DFT results

formula; space group; functional; remark; result; expt.
zinc-blende ZnS; F-43m, #216; rVV10; -; volume 20.3 Å³/atom; volume 20.51 Å³/atom (diffraction)
scheelite-type NaIO4; I41/a; r2SCAN; -; "lattice constant a 5.316 Å; lattice constant c 11.837 Å"; a = 5.33, c = 11.95 Å (H0_4 type)
orthorhombic Cs₂HgSn₃Se₈; P2₁2₁2₁, #19; r2SCAN+D4; -; calculated band gap 1.49 eV; band gap 1.96 eV (orthorhombic)
cubic BaSrTi₂O₆; Fm-3m, #225; RPBE; -; volume 12.9 Å³/atom; -
fcc Cu; -; r2SCAN; -; "longitudinal speed of sound 5.11 km/s; Debye temperature 365 K"; longitudinal speed of sound 4.6 km/s (commercially pure copper M2), Debye temperature 347 K (compiled low-temperature limit)
alpha-LiZnPO₄; -; PBE0; -; formation energy -2.28 eV/atom; -
orthorhombic Cs₂MgSn₃Se₈; P2₁2₁2₁, #19; revPBE; it relaxed far from the starting structure; formation energy -0.76 eV/atom; -
tetragonal Tl₆SeI₄; P4/mnc, #128; r2SCAN; -; "lattice constant a 9.340 Å; lattice constant c 9.844 Å"; a = 9.178, c = 9.675 Å (diffraction)
hexagonal Th₇Rh₃; P6₃mc, #186; OFR2; -; volume 26.5 Å³/atom; volume 27.40 Å³/atom (diffraction)
3R-LaCuO₂; -; r2SCANh; -; calculated band gap 3.63 eV; -
CaAl2Si2O7(OH)2·H2O; Cmcm; HSEsol; -; volume 8.7 Å³/atom; volume 8.89 Å³/atom (296 K, diffraction)
LaRu4Sb12; Im-3; revPBE; -; lattice constant a 9.437 Å; a = 9.27 Å (X-ray diffraction)
celestine (SrSO₄); -; r2SCAN0; -; static dielectric constant 15.8; static permittivity 18.5 (celestine, single crystal, principal axis 2)
szomolnokite (FeSO4·H2O); C2/c; MS2, Reuss's bound, as under hydrostatic pressure; -; bulk modulus 44 GPa; bulk modulus 45 GPa (high-pressure diffraction)
B2 LuIr; -; rVV10; -; formation energy -0.94 eV/atom; formation enthalpy -171 kJ/mol (298 K, high temperature calorimetry)
monoclinic Pr₂Te₄O₁₁; C2/c, #15; r2SCAN+D3; -; formation energy -1.99 eV/atom; -